Q: What does HSEsol give for a neutral Zr vacancy in Hf2ZrC3 in C2/m (24-atom cell)?
A: The density of states N(E) averaged over approximately EF ± 0.4 eV is 0.271 states/eV per atom.

Task: estimate the PBEsol+DMFT result for substitutional Mn on the Al site (next to 6 Al and 8 Ru) in Ru2Al3 in I4/mmm (1 in 15).
Answer: largest local d moment surviving at long times in the paramagnet 3.258 Bohr magnetons and max. d-shell μ_inst 3.502 Bohr magnetons

Q: What does SG4 give for AuSn5Sb4 in I4/mmm (remark: doubtful: it includes the strain energy of another functional's geometry)?
A: The formation energy from the elements is -0.1 eV atom⁻¹.

Task: estimate the revTPSS result for Zn2InSiAs4 in Fmm2.
Answer: density of states N(E) averaged over approximately EF ± 0.4 eV 0.386 states/eV per atom

Task: estimate the DFT (PBEsol) result for substitutional Ti on the Rh site in CuRh2Se4 in I4_1/amd (1 in 8).
Answer: density of states N(E) averaged over approximately EF ± 0.4 eV 0.382 states/eV per atom

Task: estimate the MGGAC result for the (100) surface of LaNi2SbN in Cmcm (7.5 Å film).
Answer: density of states N(E) averaged over approximately EF ± 0.2 eV 0.616 states/eV per atom

Q: What does vdW-DF2 give for substitutional Cu on the Zn site (site 2 of 2) in Zr4NiZn3 in P4/mmm (1 in 12)?
A: The density of states N(E) averaged over approximately EF ± 0.4 eV is 0.833 states/eV per atom.

Task: estimate the TASK result for the LaPdGa2Si (100) surface in Imm2 (12.5 Å film).
Answer: work function 3.6 eV

Q: What does optB88-vdW give for La2RhPdGe4 in Amm2?
A: The density of states N(E) averaged over approximately EF ± 0.2 eV is 0.486 states/eV per atom.

Task: estimate the r2SCAN meta-GGA result for substitutional As on the Se site (site 1 of 2) in Mg3Se2Te in Cc (1 in 16).
Answer: total spin magnetic moment of the cell 1 Bohr magnetons and maximum atom-resolved spin moment 0.418 Bohr magnetons

Q: What does OFR2 give for the Nb3Rh7 (100) surface in C2/m (13.7 Å film)?
A: The work function is 4.0 eV.

Task: estimate the DFT (PBEsol) result for the BaIrSbO6 (11-20) surface in P312 (5.3 Å film).
Answer: maximum atom-resolved spin moment 0.000 Bohr magnetons

Task: estimate the DFT (PBEsol) result for the neutral Pt self-interstitial in Pt2B in Fddd (24-atom cell, B-rich).
Answer: E_f 3.0 eV

Q: What does DFT (PBEsol) give for PdZn2F6 in P-31m (remark: doubtful: a missing or small moment may come from starting with too little spin, or none)?
A: The density of states N(E) averaged over approximately EF ± 0.4 eV is 0.560 states/eV per atom.

Task: estimate the r2SCAN+D4 result for a neutral In monovacancy in HInO2 in P2_13 (64-atom cell, from the pure elements).
Answer: E_f 8.6 eV

Q: What does vdW-DF-cx give for the orthorhombic ZnGeN2 (010) surface (9.6 Å film) (remark: doubtful: it includes the strain energy of another functional's geometry)?
A: The surface energy γ is 2.0 J/m².

Task: estimate the r2SCAN-L result for the ScPdNiGa (110) surface in F-43m (10.9 Å film).
Answer: work function 3.9 eV

Q: What does MS-PBEl give for Na2PtO3 in C2/m?
A: The V/N is 12 Å³ per atom.
In the lab, Na2PtO3 (C2/c) shows a volume of 11.23 Å³/atom (diffraction).

Task: estimate the DFT (PBEsol) result for In3Al3GaP2As5 in Cm.
Answer: B0 67 GPa

Q: What does r2SCAN meta-GGA give for substitutional Mn on the Ni site (14-fold site) in ScNi5Al4 in P4/mmm (1 in 20)?
A: The a-axis lattice constant is 2.887 angstrom, the cell length c is 14.96 angstrom, the average distance from the impurity site to the 14 nearest atoms is 2.649 angstrom and the relative change in mean atomic volume is 0.046 %.

Q: What does DFT (PBEsol) give for the Zr3NbPd2 (110) surface in P4/mmm (9.5 Å film)?
A: The surface energy γ is 1.8 J/m².

Task: estimate the r2SCAN meta-GGA result for CaMgGa2 in Fm-3m.
Answer: a-axis lattice constant 6.966 angstrom, density 4.004 g/cm3, mean nearest-neighbor separation 3.017 angstrom and shortest interatomic distance 3.017 angstrom

Task: estimate the DFT (PBEsol) result for the (110) surface of TlAuI6 in C2/m (12.9 Å film).
Answer: VBM depth below vacuum 5.9 eV

Q: What does r2SCAN+D3(BJ) give for substitutional Te on the Se site (site 2 of 7) in Hf2Zr2SSe7 in P3m1 (1 in 28)?
A: The theoretical widest gap in the density of states around EF is 0.638 eV and the theoretical electronic gap between occupied and empty levels is 0.638 eV.